* tetragonal CdO in P4_2/mnm: LAK V/N 17.9 Å^3/atom [experiment: CdO (Fm-3m): volume 12.94 Å³/atom (diffraction)]
* AlB2-type TaB2: DFT-PBEsol (remark: without LO-TO splitting) top zone-centre optical mode 819 cm-1
* cubic InF3 in Pm-3m: DFT-HSE06 calculated band gap 5.95 eV [experiment: InF3 (R-3c): band gap 8.2 eV]
* cubic perovskite RbZnF3 in Pm-3m: PET-OMAD-S (machine-learned potential) V/N 13.9 Å^3/atom [experiment: RbZnF3 (P63/mmc): volume 14.50 Å³/atom (diffraction)]
* rhombohedral Ti4MoC2N3 in R3m: PET-MAD-S 1.6 (machine-learned potential) Hill-averaged shear modulus GH 143.0 GPa, Young's modulus (Voigt–Reuss–Hill average) 362.1 GPa, elastic constant C11 443.3 GPa, elastic constant C12 156.9 GPa, elastic constant C13 175.8 GPa, elastic constant C33 417.9 GPa
* orthorhombic Sn2GeSi in Pmm2, (001) biaxial strain, ε = +1.5%: DFT-PBEsol first-shell Sn bond distance (max.) 2.773 angstrom, perpendicular strain ε⊥ along the (001) normal -1.385 %
* tetragonal Cu2CdGeSe4: PBEsol0 calculated band gap 1.12 eV [experiment: band gap 1.29 eV (300 K)]
* Cd2SSe in P3m1, +1.5% biaxial strain in the (11-20) plane: DFT-PBEsol calculated Eg (direct) 0.527 eV
* trigonal Ag2CuSn in P3m1: DFT-PBEsol (remark: without LO-TO splitting) top zone-centre optical mode 196 cm-1
* Li2Sr2Mg2O5 in P-3m1: HSE06@PBE calculated Eg (direct) 5.298 eV
* In2Al3As5 in C2, -1% biaxial strain in the (001) plane: DFT-PBE hole effective mass mh* harmonically averaged over directions 0.149 mₑ, elastic strain energy 1.763 meV atom⁻¹, average in-plane stress (tensile positive) -1.108 GPa
* rhombohedral Ta2CSi in R-3m: PET-OMAD-S (machine-learned potential) (remark: without LO-TO splitting) top zone-centre optical mode 681 cm-1
* tetragonal ZrGeO4 in P-4m2: DFT-PBEsol (remark: doubtful) hole effective mass mh* harmonically averaged over directions 1.500 mₑ
* C36 NbCo2 in P63/mmc: AM05 density of electronic states g(E) within roughly 0.4 eV on either side of the Fermi level 1.503 states/eV per atom
* Ge3Si5 in P3m1, -2% biaxial strain in the (0001) plane: PBE+rVV10L (remark: doubtful: the gap is so narrow that the bands may be crossed or inverted) calculated band gap 0.07 eV
* trigonal Hg3SeTe2 in P3m1, -3.6% uniaxial deformation along [0001]: DFT (LDA) elastic strain energy 7.386 meV atom⁻¹, uniaxial normal stress (compression negative) -1.972 GPa